Sr₅NbN₅ (Pbcm, orthorhombic), at a temperature of 600 K by r²SCAN → ω at 50% κph accumulation (100 nm grains) 55 cm⁻¹, ω at 90% κph accumulation (100 nm grains) 172 cm⁻¹
GdBi₄O₈ (Cm, monoclinic) by r²SCAN (remark: has imaginary modes; without LO-TO splitting) → highest phonon wavenumber at q = 0 (without LO–TO splitting) 531 cm⁻¹
Li(NH₃)I (Cmc2₁, orthorhombic) by r²SCAN+rVV10 and r²SCAN → strongest infrared line wavenumber 434 cm⁻¹, intensity of the strongest IR band 163 km/mol, total intensity of the IR-active modes 1407 km/mol, maximum polar-mode LO frequency ωLO 3530 cm⁻¹
Nb3Mo5 (Im-3m) by r²SCAN → electron-phonon interaction constant λel-ph 0.26, relative contribution of the three lowest phonon branches to λ 16 %, superconducting critical temperature Tc 0.00 K, anisotropic Tc 0.00 K, renormalized Sommerfeld coefficient γ0(1 + λep) 12 mJ/(K² mol of formula units), spin-summed Fermi-level DOS 0.50 per eV per atom
Cd₃Se₂S (Cc, monoclinic), n-type conduction by HSE06 with spin–orbit coupling → maximum power factor divided by relaxation time at 300 K 1.4 ×10¹⁰ W/(m K² s), maximum power factor divided by relaxation time at 600 K 3.9 ×10¹⁰ W/(m K² s), maximum power factor divided by relaxation time at 900 K 7.1 ×10¹⁰ W/(m K² s)
Pb₂OClF (Cmme, orthorhombic), at a temperature of 300 K by r²SCAN → median vg (heat carriers, lowest-κ direction) 1.0 km/s, median relaxation time τ of the heat carriers in the most thermally resistive direction 10 ps
MnHC₂O₃ (P2₁/c, monoclinic) by r²SCAN → square root of the a-axis mean-square displacement of C at 298 K 0.113 Å, C rms displacement from equilibrium along b, ⟨u_b²⟩^(1/2), at 298 K 0.091 Å, root mean square atomic displacement (C, ∥ c, 298 K) 0.102 Å, square root of the a-axis mean-square displacement of O at 298 K 0.135 Å, O rms displacement from equilibrium along b, ⟨u_b²⟩^(1/2), at 298 K 0.108 Å, root mean square atomic displacement (O, ∥ c, 298 K) 0.119 Å
TbAl₂Si₂ (P3̄m1, trigonal) by r²SCAN → a-axis plasma energy 5.7 eV, ωp (E ∥ c) 1.7 eV
CsGa₇ (R3̄m, rhombohedral) by HSE06 with spin–orbit coupling → intrinsic a-axis thermopower at 300 K -30 uV/K, intrinsic a-axis thermopower at 600 K -41 uV/K, intrinsic a-axis thermopower at 900 K -44 uV/K, undoped thermopower at 300 K with ∇T along c -53 uV/K, undoped thermopower at 600 K with ∇T along c -95 uV/K, undoped thermopower at 900 K with ∇T along c -126 uV/K
In2Ga4O9 (P-3c1) by r²SCAN → vibrational free energy at 50 K 67 meV atom⁻¹, vibrational free energy at 100 K 66 meV atom⁻¹, vibrational free energy at 200 K 58 meV atom⁻¹, vibrational free energy at 298 K 43 meV atom⁻¹, vibrational free energy at 600 K -39 meV atom⁻¹, vibrational free energy at 1000 K -204 meV atom⁻¹
LaCo₂B₂ (I4/mmm, tetragonal) by r²SCAN → root mean square atomic displacement (La, ∥ c, 298 K) 0.074 Å, La RMS displacement ⊥ c at 298 K 0.078 Å, root mean square atomic displacement (Co, ∥ c, 298 K) 0.070 Å, Co RMS displacement ⊥ c at 298 K 0.053 Å, root mean square atomic displacement (B, ∥ c, 298 K) 0.087 Å, B RMS displacement ⊥ c at 298 K 0.067 Å
α-Zn₃(PO₄)₂ by r²SCAN → Zn phonon band center 183 cm⁻¹, P phonon band center 644 cm⁻¹, O phonon band center 519 cm⁻¹
KLiMn2Si4O12 (C2/m) by r²SCAN+U (remark: without LO-TO splitting) → highest phonon wavenumber at q = 0 (without LO–TO splitting) 1123 cm⁻¹
Ca₂ZnSnO₅ (Cmc2₁, orthorhombic), at a temperature of 300 K by r²SCAN → median vg (heat carriers, lowest-κ direction) 2.0 km/s, median relaxation time τ of the heat carriers in the most thermally resistive direction 5.7 ps
Rb₂NaAlAs₂ (Ibam, orthorhombic) by r²SCAN+rVV10 → vibrational free energy at 50 K 26 meV atom⁻¹, vibrational free energy at 100 K 20 meV atom⁻¹, vibrational free energy at 200 K -4 meV atom⁻¹, vibrational free energy at 298 K -40 meV atom⁻¹, vibrational free energy at 600 K -191 meV atom⁻¹, vibrational free energy at 1000 K -452 meV atom⁻¹
SnP₂S₆ (R3, rhombohedral) by r²SCAN (remark: signs depend on the cell's orientation) → second-order NLO tensor element d22 25.4 pm/V, second-order NLO tensor element d33 -15.1 pm/V, second-order NLO tensor element d11 1.48 pm/V, second-order NLO tensor element d31 0.71 pm/V
Zn₂PtO₄ (P4₃22, tetragonal), at a temperature of 300 K by r²SCAN → frequency below which phonons contribute 50% of κL 46 cm⁻¹, frequency below which phonons contribute 90% of κL 88 cm⁻¹
Nd2HgO4 (C2/m), electrons by HSE06 → S at carrier concentration 1e+18 cm⁻³ and T = 900 K -660 uV/K, S at carrier concentration 1e+19 cm⁻³ and T = 900 K -462 uV/K, S at carrier concentration 1e+20 cm⁻³ and T = 900 K -265 uV/K, S at carrier concentration 1e+21 cm⁻³ and T = 900 K -79 uV/K
Sr₅OS₄ (I4, tetragonal) by r²SCAN+rVV10 and r²SCAN → stiffness coefficient c16 -9.6 GPa
Sc4In2O9 (P-3c1) by r²SCAN → √⟨u²⟩ per Cartesian component for Sc at 0 K 0.040 Å, √⟨u²⟩ per Cartesian component for In at 0 K 0.032 Å, √⟨u²⟩ per Cartesian component for O at 0 K 0.054 Å
ordered Mg₀.₁₂₅Zn₀.₈₇₅O (P3m1, trigonal) by r²SCAN with spin–orbit coupling → intrinsic carrier concentration at 900 K 5.9e+15 cm^-3
CdBeTe2 (Pmc21) by r²SCAN and r²SCAN+rVV10 (remark: signs depend on the cell's orientation) → Pockels tensor component r33 (electronic part) -3.05 pm/V, Pockels tensor component r23 (electronic part) 1.39 pm/V, Pockels tensor component r42 (electronic part) 1.39 pm/V, Pockels tensor component r51 (electronic part) 0.86 pm/V, Pockels tensor component r13 (electronic part) 0.91 pm/V
Zn2TiO4 (P4322) by r²SCAN (remark: without LO-TO splitting) → highest phonon wavenumber at q = 0 (without LO–TO splitting) 712 cm⁻¹; vs measured: Zn2TiO4 (alloy, Fd-3m): highest zone-centre phonon 721 cm⁻¹ (295 K, polarized Raman)
TaTe₃ (Cmcm, orthorhombic) by r²SCAN → phonon energy at which the cumulative resistivity at 77 K reaches 50% of its total 10 meV